{"formula": "Cu3Tl2Se4", "sg": "Fmmm", "xc": "DFT (PBEsol)", "volume [Å³ per atom]": 21.6}
{"formula": "TiHfZrTaSe8", "sg": "Cm", "case": "at 1 GPa", "xc": "rev-vdW-DF2", "volume [Å³ per atom]": 22.6}
{"formula": "VSr2O4", "sg": "I4/mmm", "case": "on the lattice of Sr2SiO4", "lab value": "VSr2O4 (I4/mmm): band gap 0.2 eV (film, optical conductivity)", "xc": "HSE06 hybrid DFT", "computed band gap [eV]": 0.00}
{"formula": "ordered ZnTe0.375Se0.625", "sg": "Cm", "xc": "HSE06 hybrid DFT", "computed smallest direct gap [eV]": 1.832}
{"formula": "VMo3S8", "sg": "P-6m2", "xc": "r2SCAN+rVV10", "net moment [μB per atom]": 0.08}
{"formula": "ordered NbS0.5Se0.5Te", "sg": "P3m1", "xc": "r2SCAN+rVV10", "volume [Å³ per atom]": 24.3}
{"formula": "Ni7Fe6Cu", "sg": "P4/mmm", "case": "at 1.5 GPa", "xc": "OFR2", "net moment [μB per atom]": 1.46}
{"formula": "VRbBr3", "sg": "P6_3/mmc", "case": "+1.5% uniaxial strain along [1-100]", "xc": "r2SCAN meta-GGA", "net moment [μB per atom]": 0.60}
{"formula": "TaMoRu3Co3", "sg": "P-4m2", "xc": "DFT (PBEsol)", "volume [Å³ per atom]": 12.8}
{"formula": "Ga2F3", "sg": "C2/m", "case": "at 4 GPa", "xc": "HSE06 hybrid DFT", "volume [Å³ per atom]": 13.7}
{"formula": "Ti2CrSiC4", "sg": "P3m1", "xc": "PBEsol+SOC", "net moment [μB per atom]": 0.25}
{"formula": "Sr5Pd", "sg": "P4/mmm", "xc": "DFT (PBEsol)", "elastic constant C33 [GPa]": 30.11, "elastic constant C44 [GPa]": 9.53, "Poisson's ratio (Hill average)": 0.294, "longitudinal speed of sound in a polycrystal [km/s]": 2.863, "transverse speed of sound in a polycrystal [km/s]": 1.546, "elastic Debye temperature [K]": 148.4}
{"formula": "gadolinium stannate", "sg": "Fd-3m", "case": "+1.8% shear strain between [110] and [001]", "xc": "DFT (PBEsol)", "net moment [μB per atom]": 1.27}
{"formula": "CuBrI", "sg": "Cmc2_1", "case": "at 4 GPa", "xc": "r2SCAN+D3(BJ)", "volume [Å³ per atom]": 23.5}
{"formula": "hexagonal tricobalt nitride", "case": "spins alternating (0001) planes", "xc": "WC", "computed band gap [eV]": 0.00}
{"formula": "Al2CuAg2", "sg": "I4mm", "xc": "DFT (PBEsol)", "density of states within about 0.2 eV of the Fermi level [states/eV per atom]": 0.291}
{"formula": "TiCu2Pt", "sg": "P4/mmm", "xc": "r2SCAN-L", "density of states within about 0.2 eV of the Fermi level [states/eV per atom]": 1.004, "mean Fermi velocity [10⁵ m/s]": 2.961, "spin polarisation near the Fermi level [%]": 12.17, "largest spin moment on one atom [μB]": 0.564}
{"formula": "Pd4PtFeMn4", "sg": "P4mm", "xc": "MACE-MPA-0 (machine-learned potential)", "remark": "not the ground state; doubtful: it relaxed to a cell whose proportions differ from the given one's by over 8%", "bulk modulus [GPa]": 139}
{"formula": "C18H8B2N4O4", "sg": "P-1", "xc": "HSE06+D3(BJ)", "remark": "doubtful", "hole mass (harmonic mean over directions) [m_e]": 1.294}
{"formula": "HfTa2S2Se4", "sg": "P3m1", "case": "+1.5% biaxial strain in the (0001) plane", "xc": "HSE06+D3(BJ)", "density of states within about 0.2 eV of the Fermi level [states/eV per atom]": 0.397}
{"formula": "Cu4Ge2TeSSe4", "sg": "Cm", "case": "-2% biaxial strain in the (010) plane", "xc": "HSE06 hybrid DFT", "volume [Å³ per atom]": 21.6}
{"formula": "TiGa2", "sg": "Cmmm", "case": "+1.2% uniaxial strain along [010]", "xc": "DFT (PBEsol)", "volume [Å³ per atom]": 15.3}
{"formula": "ordered Zr0.5Hf0.5Si0.5Ge0.5", "sg": "Pmmm", "xc": "rev-vdW-DF2", "density of states within about 0.2 eV of the Fermi level [states/eV per atom]": 0.408, "mean Fermi velocity [10⁵ m/s]": 4.400}
{"formula": "rutile GeO2", "sg": "P42/mnm", "xc": "rigid-ion Morse (force field)", "energy relative to the C2/m structure [meV/atom]": -115.2}